Q: What does PBEsol give for tetragonal silver manganese antimonide Ag5Mn2Sb (space group I4mm)?
A: The net spin moment is 0.0 Bohr magnetons per atom.

Q: What does SevenNet-0 (machine-learned potential) give for Ni7Ir (space group P4/mmm) (remark: without LO-TO splitting)?
A: The highest-frequency Γ mode without LO–TO splitting is 268 cm-1.

Q: What does r2SCAN+rVV10 give for monoclinic ReSnTeS2Se (space group Cm)?
A: The mean bond length between the Re site and its 6 nearest neighbours is 2.532 Å.

Q: What does OFR2 give for AuSn2Bi (space group P21/m) (remark: doubtful: it includes the strain energy of another functional's geometry)?
A: The formation energy from the elements is 0.0 eV/atom.

Task: estimate the r²SCAN result for fcc elemental tantalum.
Answer: atomic volume 19 Å³ per atom
Experimentally, Ta (P-421m) has a volume of 18.41 Å³/atom (diffraction).

Q: What does PET-OMat-S (machine-learned potential) give for orthorhombic strontium manganese nickel germanide SrMnNiGe2 (space group F222) (F222 order)?
A: The atomic volume is 19 Å³ per atom.

Task: estimate the MS-B86bl result for FeIr2Co (space group Pmmn) (+1% biaxial strain in the (001) plane).
Answer: density of states N(E) averaged over approximately EF ± 0.2 eV 0.928 states/eV per atom, near-EF spin polarization 42.71 % and highest spin magnetic moment among all atomic sites 2.455 μ_B

Task: estimate the PET-OMat-S (machine-learned potential) result for tetragonal Sc-Fe-Al compound Sc4FeAl3 (space group P4/mmm) (+1.6% biaxial strain in the (001) plane).
Answer: atomic volume 18 Å³ per atom

Q: What does PBEsol give for orthorhombic palladium boride Pd2B (space group Pnnm) (-0.8% uniaxial strain along [010])?
A: The density of states N(E) averaged over approximately EF ± 0.2 eV is 0.270 states/eV per atom, the energy relative to the unstrained structure is 0.243 meV/atom and the axial stress under uniaxial loading (tensile positive) is -0.650 GPa.

Task: estimate the HSE06 result for Pb4MgS3Se2 (space group I4mm) (remark: doubtful: the cell's symmetry or starting geometry may have kept it from a lower structure).
Answer: average nearest-neighbor distance ⟨dNN⟩ 2.753 Å

Task: estimate the RPA@r2SCAN result for V2Pd3 (space group I4/mmm).
Answer: formation energy from the elements -0.3 eV/atom

Task: estimate the HSE06 result for tetragonal Ta-Mn-Pd compound TaMnPd6 (space group P4/mmm) (at 10 GPa).
Answer: density of states N(E) averaged over approximately EF ± 0.2 eV 0.202 states/eV per atom, near-EF spin polarization 17.23 % and highest spin magnetic moment among all atomic sites 4.441 μ_B

Task: estimate the r²SCAN result for monoclinic lithium calcium iron oxide LiCaFeO3 (space group C2).
Answer: highest spin magnetic moment among all atomic sites 4.024 μ_B

Task: estimate the MACE-MPA-0 (machine-learned potential) result for tetragonal lanthanum nickel oxide La2NiO4 (space group I4/mmm) (+3.6% shear strain between [100] and [001]) (remark: not the ground state).
Answer: energy relative to the unstrained structure 4.009 meV/atom and shear stress 2.618 GPa

Task: estimate the r²SCAN result for CoRuSb2 (space group P21/m).
Answer: mass density 9.571 g cm⁻³, average nearest-neighbor distance ⟨dNN⟩ 2.552 Å, a-axis length 5.622 Å, b lattice parameter 3.832 Å, lattice parameter c 6.501 Å and β (conventional cell) 90.35 degrees

Task: estimate the LDA result for tetragonal NpCuPO (space group P4/nmm).
Answer: net spin moment 0.8 Bohr magnetons per atom